Computed values

crystal; symmetry; case; method; remark; result; lab value
tetragonal SrCaCu2O4 (strontium calcium copper oxide); #139; (001) in-plane biaxial strain of +1%; GGA-PBE; -; "density of states within about 0.2 eV of the Fermi energy 0.196 states/eV per atom; strain energy E_s 2.351 meV atom⁻¹"; -
tetragonal Hf-Cd compound Hf2Cd; #139; -; GGA-PBE; -; "density of states within about 0.2 eV of the Fermi energy 0.644 states/eV per atom; Fermi-surface average of v_F 3.479 10⁵ m/s; in-plane Drude plasma frequency 3.785 eV; directionally averaged resistivity–mean free path product 16.73 10⁻¹⁶ Ω m²; resistivity–mean free path product in the basal plane 14.68 10⁻¹⁶ Ω m²; ρ_0λ along c 23.22 10⁻¹⁶ Ω m²"; -
rhombohedral TlBiSe2 (thallium bismuth selenide); #166; (0001) in-plane biaxial strain of +2%; r2SCAN+rVV10; -; atomic volume 30 A^3/atom; -
CuBr-IV; #129; (001) in-plane biaxial strain of +2.25%; PBE+D3(BJ); "doubtful: the cell may not be fully relaxed; without LO-TO splitting"; ω_max(Γ) 167 cm^-1; unstrained CuBr (F-43m): highest zone-centre phonon 138 cm⁻¹ (single crystal, 80 K, Raman)
rhombohedral GaAlSb2 (gallium aluminum antimonide); #160; ε_biax = +2% in the (0001) plane, all other strains zero; DFT-LDA; without LO-TO splitting; ω_max(Γ) 314 cm^-1; -
Hg2Sb2Te5; P-3m1; -2% biaxial strain in the (0001) plane; PBE+D3(BJ); doubtful; "density of states within about 0.2 eV of the Fermi energy 0.283 states/eV per atom; strain energy E_s 4.212 meV atom⁻¹"; -
LiH; Fm-3m; -; PET-OMAD-S (machine-learned potential); -; atomic volume 8 A^3/atom; volume 8.45 Å³/atom (diffraction)
CaF2; P4/mmm; -; r2SCAN meta-GGA; -; "average high-frequency dielectric constant 2.232; isotropically averaged refractive index n(λ → ∞) 1.494; refractive index difference n_e − n_o 0.050"; "CaF2 (Fm-3m): refractive index 1.43 (typical value), size of the birefringence 0.0025 (evaporated film, from columnar microstructure, optic axis normal to film); CaF2 (fluorite, Fm-3m): electronic permittivity 2.05 (300 K, FT-IR reflectivity and transmittance with Lorentz fit)"
cubic BiSb (bismuth antimonide); #225; -; RPBE; -; calculated bandgap 0.0 eV; -
rhombohedral B3 Ca3 Li1 Mg1 N6; #166; ε_biax = +3.6% in the (0001) plane, all other strains zero; r2SCAN+D3(BJ)-ATM; -; "average high-frequency dielectric constant 4.077; isotropically averaged refractive index n(λ → ∞) 2.019; refractive index difference n_e − n_o -0.032"; -
WC-type TaN; -; -; r2SCAN meta-GGA; -; lowest optical-branch frequency at the BZ center (negative for an imaginary mode) 529.8 cm^-1; -
rhombohedral Ge1 N2 Zn1; #166; (10-10) in-plane biaxial strain of +1%; PET-OMAD-S (machine-learned potential); without LO-TO splitting; ω_max(Γ) 605 cm^-1; unstrained Ge1 N2 Zn1 (Pna21): highest zone-centre phonon 785.9 cm⁻¹ (single crystal, polarized micro-Raman)
InAlO3; R3c; -; r2SCAN meta-GGA; -; atomic volume 10 A^3/atom; -
hexagonal CuO (copper oxide); #194; -; DFT-LDA; doubtful: it relaxed to a cell whose proportions differ from the given one's by over 8%; density of states within about 0.4 eV of the Fermi energy 0.948 states/eV per atom; -
Mg5SeTe4; R3m; -; GGA-PBEsol; -; atomic volume 32 A^3/atom; -
hexagonal Sc2GaAlO6 (scandium gallium aluminum oxide); #187; uniaxial strain ∥ [11-20]: +2.4%; GW (G₀W₀@PBE); -; calculated bandgap 5.1 eV; -
trigonal CsNaI2 (cesium sodium iodide); #164; -; GGA-PBE; -; calculated bandgap 3.5 eV; -
AgO4I; I-42m; -1% biaxial strain in the (001) plane; PBE+D3(BJ); -; "unit cell dimension a 5.168 angstrom; cell length c 7.214 angstrom; crystal density 5.151 g/cm³; average nearest-neighbor distance 1.910 angstrom; minimum distance from O to its nearest neighbors 1.810 angstrom; maximum first-shell O–neighbour separation r_max 1.810 angstrom"; unstrained AgO4I (I41/a): density 5.57 g/cm³
Zn4S3Se; Pm; -; GGA-PBEsol; without LO-TO splitting; ω_max(Γ) 329 cm^-1; -
orthorhombic Al-Zn compound AlZn; #51; -; CHGNet 0.3.0 (machine-learned potential); without LO-TO splitting; ω_max(Γ) 261 cm^-1; -
Sb2AsPO10; C2; +0.75% uniaxial strain along [001]; GGA-PBE; -; "unit cell dimension a 6.887 angstrom; cell parameter along the b axis 8.453 angstrom; cell length c 7.242 angstrom; crystal density 4.453 g/cm³; average nearest-neighbor distance 1.726 angstrom; minimum distance from As to its nearest neighbors 1.708 angstrom"; -
monoclinic Ag10Cu2Sn3Sb (silver copper tin antimonide); #6; uniaxial strain ∥ [010]: -1.6%; r2SCAN meta-GGA; -; "maximum first-shell Sn–neighbour separation r_max 3.116 angstrom; mean transverse normal strain 0.678 %"; -
rhombohedral Y-Ta-Ag-Cu compound YTaAg2Cu8; #160; (0001) in-plane biaxial strain of -1%; GGA-PBE; -; atomic volume 14 A^3/atom; -
trigonal Hf2TiN3 (hafnium titanium nitride); #164; (0001) in-plane biaxial strain of -4.5%; WC; -; density of states within about 0.2 eV of the Fermi energy 0.320 states/eV per atom; -
MoS2 (molybdenum sulfide); -; nanosheet, in-plane uniaxial ε = +0.8%, ⊥ shortest lattice translation; HSE06@PBE; -; calculated bandgap 2.3 eV; -
hexagonal Zn-Bi compound Zn2Bi; #194; -; GGA-PBEsol; -; calculated bandgap 0.0 eV; -
vacancy-ordered double perovskite K2PtBr6; Fm-3m; +3% biaxial strain in the (001) plane, other dimensions held; SevenNet-l3i5 (machine-learned potential); -; "strain energy E_s 4.688 meV atom⁻¹; ⟨σ_∥⟩ (tension positive) 0.697 GPa"; -
tetragonal CdHgTe2 (cadmium mercury telluride); #115; (100) in-plane biaxial strain of +2%; GGA-PBE; -; "strain energy E_s 4.948 meV atom⁻¹; ⟨σ_∥⟩ (tension positive) 1.087 GPa"; -
trigonal HfTe2 (hafnium telluride); #164; (0001) in-plane biaxial strain of +2%; PBE+D3(BJ); -; out-of-plane strain normal to (0001) -0.895 %; -
rhombohedral InSc5N6 (indium scandium nitride); #146; at the lattice parameters of InGa5N6; GGA-PBE; -; calculated bandgap 3.3 eV; -
orthorhombic Al1 B2 N3; #36; pressurized to 16 GPa; AM05; -; calculated lowest direct bandgap 4.536 eV; -
trigonal Ge9 Si4 Sn3; #156; -; GGA-PBEsol; -; atomic volume 24 A^3/atom; -